Computed values

formula  space group  case  expt.  functional  bulk modulus [GPa]
CaV2O6  C2/m  -  bulk modulus = 49.1 GPa (powder, high-pressure synchrotron X-ray diffraction)  r2SCAN  62
tetragonal magnesium orthogermanate (Mg2GeO4)  P4_122  spin polarisation off  Mg2GeO4 (olivine, Pnma): bulk modulus = 122.6 GPa (298 K)  r2SCAN  168
orthorhombic CaMgAl  Imma  -  -  r2SCAN  43
orthorhombic Tb3AlS6  Cmc2_1  -  -  r2SCAN+rVV10  74
monoclinic B2S2O9  C2  -  -  r2SCAN+rVV10  42
cubic Cu4Al  P2_13  -  -  r2SCAN  146
Ba4Se3S  I4/mmm  -  -  r2SCAN+rVV10  42
rhombohedral Bi16Se3  R-3m  -  -  r2SCAN+rVV10  36
monoclinic Y5Os2O12  C2/m  -  -  r2SCAN  174
cubic Tc3Ru  Pm-3m  -  -  r2SCAN  325
orthorhombic Sc3Ni2Si3  Cmcm  -  -  r2SCAN  130
monoclinic MnTi2O2(PO4)2  P2_1/c  -  -  r2SCAN+U  99
monoclinic TlGaSe3  P2_1/c  -  -  r2SCAN+rVV10  17
Y2MgTe4  Fd-3m  -  -  r2SCAN  43
CoPt3Bi8  P2/m  -  -  r2SCAN+rVV10  93
orthorhombic TmZr2Sn  Cmcm  -  -  r2SCAN  82
monoclinic Ba2Rh2Sn  C2/c  -  -  r2SCAN  58
orthorhombic Rb2MgTe2  Ibam  -  -  r2SCAN  17
orthorhombic BaMg2Se3  Immm  -  -  r2SCAN+rVV10  51
orthorhombic Np2Ni3Si5  Ibam  -  -  r2SCAN  139
scandium aluminate perovskite  Pnma  -  bulk modulus = 218 GPa (isothermal equation of state from diffraction to 5.2 GPa)  r2SCAN+rVV10  233
trigonal palladium ditelluride (PdTe2)  P-3m1  -  bulk modulus = 62.9 GPa (trigonal layered CdI2-type, powder, 300 K, high-pressure XRD)  r2SCAN+rVV10  63
D019 Fe3Sn  P6_3/mmc  -  -  r2SCAN  116
CaB2C2  I4/mcm  -  -  r2SCAN+rVV10  145
orthorhombic LiAsF6·H2O  Imma  -  -  r2SCAN+rVV10  30
hexagonal Tb2OSeF2  P6_3/m  -  -  r2SCAN  100
rutile germania  -  -  bulk modulus = 247 GPa (powder, diamond-anvil X-ray diffraction)  r2SCAN+rVV10  259
AgMg2GaS4  I-42m  -  -  r2SCAN  63
Gd2SnSe5  Pbam  -  -  r2SCAN+rVV10  73
CaLaFeSbO6  P1  -  -  r2SCAN+U  147
tetragonal MnCo2Al4  P4/mmm  -  -  r2SCAN  127
LuFe2ScO6  P3  -  -  r2SCAN  182